Simulation summary

According to SG4, C15 NbCr2 (Fd-3m) (remark: without LO-TO splitting) has a highest zone-center phonon of 421 cm⁻¹.
At the r²SCAN level, In4BiSb2Se (I-42m) (-1% biaxial strain in the (100) plane) (remark: without LO-TO splitting) shows a highest zone-center phonon of 168 cm⁻¹.
According to r2SCAN+D3(BJ), Pd5SnSe2 (I4/mmm) (+3% biaxial strain in the (001) plane) (remark: without LO-TO splitting) has a highest zone-center phonon of 215 cm⁻¹.
According to PET-OMAD-S (machine-learned potential), ordered In0.5Ga0.5P0.25Sb0.75 (P3m1) (-0.8% uniaxial strain along [0001]) (remark: without LO-TO splitting) has a highest zone-center phonon of 304 cm⁻¹.
According to PET-OMat-S (machine-learned potential), CaYPt2 (P4/mmm) (remark: without LO-TO splitting) has a highest zone-center phonon of 222 cm⁻¹.
According to PBEsol, Ta5In3 (Cmmm) (remark: without LO-TO splitting) has a highest zone-center phonon of 198 cm⁻¹.
According to GFN1-xTB (tight binding), ZrV3C4 (Pm-3m) (on the lattice of TaV3C4) (remark: without LO-TO splitting) has a highest zone-center phonon of 1232 cm⁻¹.
According to HSE06, Zr4N (Cmmm) (remark: without LO-TO splitting) has a highest zone-center phonon of 528 cm⁻¹.
At the SOGGA level, Na2GeN2 (I4/mmm) (-1.5% biaxial strain in the (100) plane) (remark: without LO-TO splitting) shows a highest zone-center phonon of 971 cm⁻¹.
According to r2SCAN+D4, LiLuC2O6 (R-3) (+0.8% uniaxial strain along [0001]) (remark: without LO-TO splitting) has a highest zone-center phonon of 1449 cm⁻¹.
At the r²SCAN level, CdPbSe2 (Pmc21) (remark: without LO-TO splitting) shows a highest zone-center phonon of 190 cm⁻¹.
According to r²SCAN, CrPd3 (Pm-3m) (on the lattice of CrRh3) (remark: without LO-TO splitting) has a highest zone-center phonon of 264 cm⁻¹.
At the HSE06 level, Ti2RhPtPb2 (P-6m2) (on the lattice of Ti2RhPtAl2) (remark: without LO-TO splitting) shows a highest zone-center phonon of 284 cm⁻¹.
At the PBEsol level, K3InI4 (I4/mmm) (+3% uniaxial strain along [100], other dimensions held) (remark: without LO-TO splitting) shows a highest zone-center phonon of 112 cm⁻¹.
At the r²SCAN level, Ra2LaMoO6 (Fm-3m) (-1.5% biaxial strain in the (001) plane, other dimensions held) (remark: without LO-TO splitting) shows a highest zone-center phonon of 786 cm⁻¹.
At the vdW-DF3-opt1 level, ordered Ta2W0.5Mo0.5 (P4/mmm) (remark: without LO-TO splitting) shows a highest zone-center phonon of 217 cm⁻¹.
According to SevenNet-l3i5 (machine-learned potential), CdGeN2 (I-42d) (remark: without LO-TO splitting) has a highest zone-center phonon of 697 cm⁻¹.
In the lab, TiO2 (I41/amd) shows a highest zone-centre phonon of 639 cm⁻¹ (anatase, powder, Raman). According to BEEF-vdW, anatase TiO2 (I41/amd) (remark: without LO-TO splitting) has a highest zone-center phonon of 597 cm⁻¹.
At the EAM (force field) level, fluorite-type AuAl2 (remark: without LO-TO splitting) shows a highest zone-center phonon of 191 cm⁻¹.
According to HSEsol, hcp Ag (-2% biaxial strain in the (11-20) plane) (remark: without LO-TO splitting) has a highest zone-center phonon of 192 cm⁻¹.
According to CHGNet 0.3.0 (machine-learned potential), Y2ZnIn (Fm-3m) (+1% biaxial strain in the (110) plane) (remark: without LO-TO splitting) has a highest zone-center phonon of 97 cm⁻¹.
According to PBEsol, K2H2S (I4/mmm) (remark: without LO-TO splitting) has a highest zone-center phonon of 3958 cm⁻¹.
At the r²SCAN level, CsPbInCl6 (P312) (remark: without LO-TO splitting) shows a highest zone-center phonon of 262 cm⁻¹.
According to r²SCAN, Cr3N2 (R-3m) (remark: without LO-TO splitting) has a highest zone-center phonon of 557 cm⁻¹.